First-principles data

RuLaBa2O6 (space group P-1)
functional: AM05
remark: not the ground state
largest atomic spin magnetic moment: 1.947 μB
experiment: ordered moment 1.96 μB (powder, for Ru, neutron diffraction)

HCoOCl (11-20) (space group P63mc), 4.9-Å-thick slab
functional: DFT (r2SCAN)
largest atomic spin magnetic moment: 2.532 μB

iron(II) sulfate (FeSO4) (space group Pmn21), (100) surface plane, 5.9-Å-thick slab
functional: HISS
remark: not the ground state; doubtful: the result may have an error that comes from the set-up or the analysis
largest atomic spin magnetic moment: 3.560 μB

gadolinium ditelluride (GdTe2) (space group P4/nmm), (100) surface plane, 11.0-Å-thick slab
functional: DFT (r2SCAN)
largest atomic spin magnetic moment: 6.790 μB

CoFrF3 (space group P63/mmc), Fe dopant on a Co site, sublattice concentration 1/6
functional: r2SCAN+rVV10
remark: doubtful: the run may have ended in a false, metastable or unconverged electronic or spin state
largest atomic spin magnetic moment: 3.763 μB

sinoite (disilicon dinitride oxide), Nb dopant on a Si site, sublattice concentration 1/16
functional: MS1
remark: doubtful: differences from other cells or methods may come from unequal k-meshes, smearings or other settings
largest atomic spin magnetic moment: 0.739 μB

V2ErK3O8 (space group P-3m1)
functional: DFT (PBEsol)
largest atomic spin magnetic moment: 2.884 μB

MnMgCs2F6 (space group P4/mmm)
functional: PBEsol+SOC
largest atomic spin magnetic moment: 4.567 μB
maximum on-site orbital magnetic moment (absolute value): 0.000 μB

Fe2PbP4O14 (space group P-1)
functional: DFT (r2SCAN)
remark: not the ground state
largest atomic spin magnetic moment: 4.130 μB

NiMnLa2O6 (space group P21/c)
functional: DFT (PBEsol)
largest atomic spin magnetic moment: 2.643 μB
experiment: NiMnLa2O6 (double perovskite): ordered moment 3 μB (ceramic, for Mn, neutron diffraction)

Pt2VSe4Te2 (space group C2/m)
functional: HSEsol
largest atomic spin magnetic moment: 1.910 μB

huanzalaite (magnesium tungsten oxide), Re dopant on a W site, sublattice concentration 1/4
functional: r2SCAN+D3(BJ)
remark: doubtful: differences from other cells or methods may come from unequal k-meshes, smearings or other settings
largest atomic spin magnetic moment: 0.460 μB

tetragonal H6PNO4, Ge dopant on a P site, sublattice concentration 1/4
functional: vdW-DF-cx
remark: doubtful: the cell's symmetry or starting geometry may have kept it from a lower structure
largest atomic spin magnetic moment: 0.235 μB

chalcopyrite-type CuPN2, Mo dopant on a P site, 6.25% Mo-doped
functional: DFT (r2SCAN)
remark: doubtful: differences from other cells or methods may come from unequal k-meshes, smearings or other settings
largest atomic spin magnetic moment: 0.578 μB

TiRbSe2 (001) (space group C2/c), 11.0-Å-thick slab
functional: DFT (r2SCAN)
largest atomic spin magnetic moment: 0.871 μB

CrSr2BaF8 (space group P-1)
functional: r2SCAN+rVV10
largest atomic spin magnetic moment: 3.267 μB

V2Y2O7 (space group Fd-3m)
functional: HSE12s
largest atomic spin magnetic moment: 0.901 μB

CrRaS2, slab model of the (001) surface, around 9 Å in thickness, indices relative to the ordered structure's axes, outermost S exchanged for O
functional: HSEsol
largest atomic spin magnetic moment: 2.881 μB

VLiF4 (010) (space group Cmmm), 10.0-Å-thick slab
functional: rMS-RPBEl
largest atomic spin magnetic moment: 1.897 μB

NpLi2Na2O5 (space group Cm)
functional: PBEsol+U
largest atomic spin magnetic moment: 1.263 μB

K3CrH6 (space group Fm-3m)
functional: hybrid DFT (HSE06)
largest atomic spin magnetic moment: 2.394 μB

BaEuH2Cl2 (space group Imma)
functional: LDA+U
largest atomic spin magnetic moment: 6.755 μB

Hf2ZrV2Se10 (space group C2/m), sheet, 1 layer
functional: HSE06+D3(BJ)
largest atomic spin magnetic moment: 1.681 μB

GaCu4Gd (space group F-43m)
functional: BEEF-vdW
largest atomic spin magnetic moment: 6.760 μB

MoV2TiO10 (space group P4), neutral vacant vanadium site, 28-atom supercell
functional: DFT-LDA
remark: doubtful: differences from other cells or methods may come from unequal k-meshes, smearings or other settings
largest atomic spin magnetic moment: 0.442 μB

Rb4SSe (space group P4/mmm), Cl dopant on a S site, 12.5% Cl-doped
functional: ωB97X
largest atomic spin magnetic moment: 0.015 μB

beta-cobalt pyroarsenate (110), 9.9-Å-thick slab
functional: DFT (r2SCAN)
largest atomic spin magnetic moment: 2.671 μB

nickel(II) oxide (NiO) (space group R-3m)
functional: DFT (PBEsol)
largest atomic spin magnetic moment: 1.307 μB
experiment: ordered moment 1.8 μB (NaCl type, rhombohedrally distorted, for Ni)

Ba3NiN2O (space group P4/mmm), P substituting for N, 1 in 8
functional: DFT (r2SCAN)
largest atomic spin magnetic moment: 1.098 μB

MnS6F2 (space group C2/m), two-dimensional crystal, 2-layer stack
functional: HSE12s
remark: not the ground state
largest atomic spin magnetic moment: 4.485 μB

Fe3LaB4O12 (space group R32)
functional: PBEsol+SOC
remark: not the ground state
largest atomic spin magnetic moment: 4.054 μB
maximum on-site orbital magnetic moment (absolute value): 0.019 μB

CuMg5O6 (space group C2/m), Au dopant on a Cu site, sublattice concentration 1/4
functional: r2SCAN+rVV10
largest atomic spin magnetic moment: 0.670 μB